First-principles data

titanium disulfide (P-3m1, trigonal) / r²SCAN+rVV10 / calculated VBM–CBM gap 0.00 eV; vs observed: optical gap = 0.7 eV (C6 (CdI2 type), 298 K, near-stoichiometric, slightly Ti-rich)
sodium tetraselenophosphate (P-42_1c, tetragonal), (100) surface, 11.1 Å thick layer / PBEsol / calculated VBM–CBM gap 1.44 eV
ordered Ga0.6Al0.4As (Cm, monoclinic) / PBE+D3(BJ) / calculated VBM–CBM gap 1.01 eV; vs observed: Ga0.6Al0.4As (alloy, F-43m): band gap = 1.92 eV (film, 296 K, band-edge photoluminescence peak energy, composition by AES)
SrCa2F6 (P-3m1, trigonal), (10-10) surface, 10.2 Å thick layer / HSE06@PBE / calculated VBM–CBM gap 7.83 eV
CdI2-type platinum diselenide, freestanding sheet, 1L / PBE+D3(BJ) / calculated VBM–CBM gap 1.36 eV; vs observed: PtSe2 (1T, P-3m1): optical gap = 0.83 eV (few layers, 2 layers, 4.5 K, spectroscopic ellipsometry)
beta-lead(II) oxide (Pbcm, orthorhombic), freestanding sheet, 1L / HSE06+D3(BJ) / calculated VBM–CBM gap 3.70 eV; vs observed: bulk PbO (Pbcm): band gap = 2.7 eV (at an unstated temperature)
rh-indium oxide / PBE0@PBE / calculated VBM–CBM gap 3.12 eV; vs observed: band gap = 3.0 eV (corundum type, approximate)
Ni3CuSn2 (P-6m2, hexagonal), (11-20) surface, 4.3 Å thick layer / r2SCAN / calculated VBM–CBM gap 0.00 eV
Y2HfGeO7 (Cm, monoclinic) / PBE / calculated VBM–CBM gap 4.44 eV
BaSrGaVO6 (F-43m) / PBEsol / calculated VBM–CBM gap 1.47 eV
GaAlSb2 (R3m) / PBEsol (remark: doubtful: the gap is so narrow that the bands may be crossed or inverted) / calculated VBM–CBM gap 0.13 eV
Al4SnGeSi2O14 (Cm, monoclinic) / HSE06@PBE / calculated VBM–CBM gap 4.79 eV